Calculated properties

## AlIn3P3Sb in Pm, -2.4% uniaxial strain along [100]
r2SCAN meta-GGA results
remark: without LO-TO splitting
highest zone-center phonon frequency: 421 cm⁻¹

## Ba2LaTaS6 in R-3, #148
DFT (PBEsol) results
remark: without LO-TO splitting
highest zone-center phonon frequency: 420 cm⁻¹

## Ni2HfGe2 in I4/mmm, #139
DFT (PBEsol) results
remark: without LO-TO splitting
highest zone-center phonon frequency: 313 cm⁻¹

## CrAsSiO in P4/nmm, #129
r2SCAN meta-GGA results
remark: without LO-TO splitting
highest zone-center phonon frequency: 471 cm⁻¹

## hcp iridium
GFN1-xTB (tight binding) results
remark: without LO-TO splitting
highest zone-center phonon frequency: 104 cm⁻¹

## Pb2SnSTe2 in P3m1, #156, under biaxial strain of +1.6% in the (0001) plane
DFT-LDA results
remark: without LO-TO splitting
highest zone-center phonon frequency: 176 cm⁻¹

## BaRuP in P4/nmm
MACE-MPA-0 (machine-learned potential) results
remark: without LO-TO splitting
highest zone-center phonon frequency: 319 cm⁻¹

## YRhTe in F-43m, #216
r2SCAN meta-GGA results
remark: without LO-TO splitting
highest zone-center phonon frequency: 184 cm⁻¹

## BaCu3In in I4mm, #107
DFT (PBEsol) results
remark: without LO-TO splitting
highest zone-center phonon frequency: 179 cm⁻¹

## In3GaSbAs3 in Amm2, +3.6% biaxial strain in the (100) plane
SevenNet-0 (machine-learned potential) results
remark: without LO-TO splitting
highest zone-center phonon frequency: 181 cm⁻¹

## In4Al2PN5 in P3m1, #156
PET-MAD-S 1.6 (machine-learned potential) results
remark: without LO-TO splitting
highest zone-center phonon frequency: 783 cm⁻¹

## SrMgZnGa2 in I-4m2, #119, at 4 GPa
r2SCAN meta-GGA results
remark: without LO-TO splitting
highest zone-center phonon frequency: 270 cm⁻¹

## Ti4CN3 in Cmmm
PET-OMAD-S (machine-learned potential) results
remark: without LO-TO splitting
highest zone-center phonon frequency: 710 cm⁻¹

## PtZn3 in P4/mmm, #123
HISS results
remark: without LO-TO splitting
highest zone-center phonon frequency: 184 cm⁻¹

## BaSbO3 in R-3, -2.25% biaxial strain in the (11-20) plane
BEEF-vdW results
remark: without LO-TO splitting
highest zone-center phonon frequency: 575 cm⁻¹
experimental value: unstrained BaSbO3 (breathing-distorted cubic perovskite, Fm-3m): highest zone-centre phonon = 672 cm⁻¹ (powder, Raman scattering)

## Sn4GeS5 in R-3m
DFT (PBEsol) results
remark: without LO-TO splitting
highest zone-center phonon frequency: 233 cm⁻¹

## ZrSn3Te8 in R-3m, #166
rVV10 results
remark: without LO-TO splitting
highest zone-center phonon frequency: 174 cm⁻¹

## Hf5Mo in Cmmm, on the lattice of Ta5Mo
HSE06 hybrid DFT results
remark: without LO-TO splitting
highest zone-center phonon frequency: 224 cm⁻¹

## TaSn3S4Se4 in P3m1, #156
rVV10 results
remark: without LO-TO splitting
highest zone-center phonon frequency: 343 cm⁻¹

## KO3 in P21
DFT-LDA results
remark: doubtful: differences from other cells or methods may come from unequal k-meshes, smearings or other settings; without LO-TO splitting
highest zone-center phonon frequency: 1076 cm⁻¹

## AlBAs2 in P-4m2, #115, under biaxial strain of +1% in the (001) plane
r2SCAN meta-GGA results
remark: without LO-TO splitting
highest zone-center phonon frequency: 605 cm⁻¹

## Ag4CaAs2 in R-3m, #166, with the lattice vectors of Ag4CaSb2
r2SCAN meta-GGA results
remark: without LO-TO splitting
highest zone-center phonon frequency: 142 cm⁻¹

## zinc-blende magnesium selenide, +3% biaxial (001) strain at constant perpendicular cell length
r2SCAN meta-GGA results
remark: without LO-TO splitting
highest zone-center phonon frequency: 249 cm⁻¹

## inverse Heusler Fe2CoSi in F-43m, -0.75% biaxial strain in the (001) plane
DFT (PBEsol) results
remark: without LO-TO splitting
highest zone-center phonon frequency: 345 cm⁻¹